W3Ru (Fm-3m) by OFR2 → V/N 15 Å^3/atom
monoclinic ordered HgGeP1.5As0.5 (No. 5) by DFT (PBEsol) → V/N 23 Å^3/atom
orthorhombic PtPd5GeSi2 (No. 38) by HSE06 hybrid DFT → V/N 14 Å^3/atom
AgAuSn8 (C222), +1% biaxial strain in the (100) plane by PET-OMat-S (machine-learned potential) → V/N 27 Å^3/atom
tetragonal BaAl2S4 (No. 97) by PBEsol+SOC → V/N 25 Å^3/atom
Ca2CdSnN (P4/mmm) by r2SCAN meta-GGA → V/N 22 Å^3/atom
monoclinic Ag2MgSnS3Se (No. 8) by DFT (PBEsol) → V/N 24 Å^3/atom
cubic WMo2Mn (No. 216) by MACE-MPA-0 (machine-learned potential) → V/N 15 Å^3/atom
rhombohedral H4GeNCl3 (No. 146), under 1 GPa pressure by MACE-MPA-0+D3(BJ) (machine-learned potential) → V/N 17 Å^3/atom
tetragonal ordered Ga0.2Al0.8Sb (No. 82) by MACE-MPA-0 (machine-learned potential) → V/N 30 Å^3/atom
orthorhombic B2PAs (No. 26), under biaxial strain of +1.2% in the (001) plane by r2SCAN meta-GGA → V/N 13 Å^3/atom
corundum-type Ga2O3, under biaxial strain of -3.6% in the (10-10) plane by r2SCAN meta-GGA → V/N 9 Å^3/atom; vs lab value: unstrained Ga2O3 (C2/m): volume 10.44 Å³/atom (273 K, diffraction)
tetragonal YAg4Zn2 (No. 139) by GAM → V/N 20 Å^3/atom
tetragonal BeZnS2 (No. 115) by r2SCAN meta-GGA → V/N 17 Å^3/atom
cubic C (No. 227) by DFT-LDA → V/N 6 Å^3/atom; vs lab value: volume 5.67 Å³/atom (313 K, diffraction)
cubic TiPdAuIn (No. 216) by HISS+SOC → V/N 17 Å^3/atom
ilmenite NiTiO3 (No. 148), -1% uniaxial deformation along [0001] by SevenNet-l3i5 (machine-learned potential) (remark: not the ground state) → V/N 10 Å^3/atom; vs lab value: unstrained NiTiO3 (R-3): volume 10.08 Å³/atom (diffraction)
tetragonal Ta5Nb (No. 123) by r2SCAN meta-GGA → V/N 18 Å^3/atom
tetragonal FeGa2Se4 (No. 121) by r2SCAN meta-GGA → V/N 24 Å^3/atom
rhombohedral Zn3InSnSe2 (No. 166) by SG4 → V/N 20 Å^3/atom
orthorhombic Ti2AgAl3 (No. 65), under biaxial strain of -1.5% in the (010) plane by TM → V/N 16 Å^3/atom
infinite-layer CaCuO2, -2% uniaxial deformation along [100] by r2SCAN meta-GGA → V/N 12 Å^3/atom
β-Lu2Si2O7, under biaxial strain of -3% in the (100) plane by DFT (PBEsol) → V/N 12 Å^3/atom; vs lab value: unstrained Lu2Si2O7 (C2/m): volume 12.51 Å³/atom (293 K, diffraction)
tetragonal ScZrSi2As2 (No. 99) by SG4 → V/N 18 Å^3/atom